Au (Cmcm) / r2SCAN+D4 / atomic volume 17.5 Å³ per atom [experimental value: Au (Fm-3m): volume = 16.96 Å³/atom (diffraction)]
Ta2CSeS (P321) / optB88-vdW / formation enthalpy -0.91 eV/atom
Ag7Hg4AlSn3TcTe8Se8 (P1) / r2SCAN+rVV10 / largest local moment 3.16 Bohr magnetons / saturation magnetic polarisation Js 0.00 T / energetic preference for ferromagnetism over the lowest-lying alternative ordering -25 meV per magnetic atom
LaZrN2 (R-3m) / r2SCAN+rVV10 / formation enthalpy -1.84 eV/atom
CuGe7V8O32 (Cm) / HSE06 / formation enthalpy -2.05 eV/atom
AgAuAl2O4 (P2/m) / r2SCAN / calculated density 7.93 g/cm³ / energy relative to competing phases -8 meV/atom / cohesive energy 5.26 eV/atom
Ho14Si4As13 (P-3m1) / r2SCAN / bulk modulus B0 84 GPa
L12 LuPt3 / r2SCAN / G 87 GPa / modulus of elasticity 227 GPa
Na2Sb2HTe2O12F (Imm2) / HSE06 / calculated smallest direct band-gap energy Eg,dir 3.16 eV / calculated band gap including spin-orbit coupling 2.95 eV
KHTe2O6F2 (P1) / HSE06 / calculated energy gap 3.32 eV
Ca2Zr4Ru3O2 (I4/mmm) / r2SCAN / bulk modulus B0 149 GPa
La2AlRuO6 (P21/c) / r2SCAN / formation enthalpy -2.98 eV/atom
CsSc3Ru2Sn (I4/mmm) / PBEsol / bulk modulus B0 32 GPa
Na2BaBi3TcO13 (R3) / HSE06 / calculated smallest direct band-gap energy Eg,dir 2.16 eV / calculated band gap including spin-orbit coupling 2.09 eV
Sm2LuMnO6 (P21/c) / r2SCAN+U / bulk modulus B0 142 GPa
Ho6Ni13Si3 (R-3m) / r2SCAN / calculated density 9.36 g/cm³ / energy relative to competing phases 16 meV/atom / electronic DOS g(EF) 0.54 per eV per atom